{"formula": "Mg2GeSiN4", "sg": "Pc", "case": "at 10 GPa", "xc": "r2SCAN", "remark": "without LO-TO splitting", "ω_max(Γ) [1/cm]": 942}
{"formula": "Mg3P2 (magnesium phosphide)", "sg": "P-3m1", "xc": "mBJ", "electron band mass [m₀]": 0.37}
{"formula": "PbZnSeTe", "sg": "R3m", "xc": "PBE", "volume [Å³/atom]": 35}
{"formula": "ordered In0.75Ga0.25S", "case": "nanosheet, +1% biaxial strain in its plane", "xc": "PBE+D3", "electron band mass [m₀]": 0.23}
{"formula": "SnGe2O6", "sg": "C2", "case": "C2 order with 33% unlike pairs", "xc": "r2SCAN", "configurational energy relative to the ordered C2 structure containing 67% unlike pairs [meV atom⁻¹]": 8.828}
{"formula": "NaCl-type CaSe", "case": "+2.4% uniaxial strain along [111]", "measured": "unstrained CaSe (Fm-3m): highest zone-centre phonon = 168 cm⁻¹ (single crystal, infrared reflection)", "xc": "LDA", "remark": "without LO-TO splitting", "ω_max(Γ) [1/cm]": 189}
{"formula": "CoIrTi2CuAl5", "sg": "Pm", "xc": "SevenNet-0 (machine-learned potential)", "arithmetic mean of the Voigt and Reuss shear moduli [GPa]": 28.63, "Young's modulus E in the Hill approximation [GPa]": 80.53, "ν_VRH": 0.407, "v_L (polycrystal) [km/s]": 5.351, "v_t (polycrystal) [km/s]": 2.123, "Debye temperature from elastic constants [K]": 295.3}
{"formula": "ZnIn2SnO6 (zinc indium tin oxide)", "sg": "P-6m2", "case": "at 10 GPa", "xc": "r2SCAN", "cell parameter a [Å]": 3.476, "cell length c [Å]": 11.54, "ρ [g cm⁻³]": 7.009, "nearest-neighbor distance averaged over all atoms [Å]": 2.005, "shortest Zn–neighbor distance in the first coordination shell [Å]": 2.007, "maximum first-shell bond length around zinc [Å]": 2.008}
{"formula": "PbSi5C3Ge3", "sg": "Pm", "xc": "PBE", "near-Fermi-level density of states (DOS, window half-width ≈ 0.4 eV) [states/eV per atom]": 0.171}
{"formula": "ordered Sn0.25Si0.75O2", "sg": "C2/m", "case": "Cm order", "xc": "SevenNet-0+D3(BJ) (machine-learned potential)", "energy relative to the P2/m ordering [meV atom⁻¹]": 1.133}
{"formula": "Ti2CO2", "sg": "I-4m2", "xc": "r2SCAN", "volume [Å³/atom]": 13}
{"formula": "Hf3Ge (hafnium germanide)", "sg": "Pm-3n", "xc": "PBE", "ν_VRH": 0.327, "v_L (polycrystal) [km/s]": 3.704, "v_t (polycrystal) [km/s]": 1.879, "Debye temperature from elastic constants [K]": 230.3}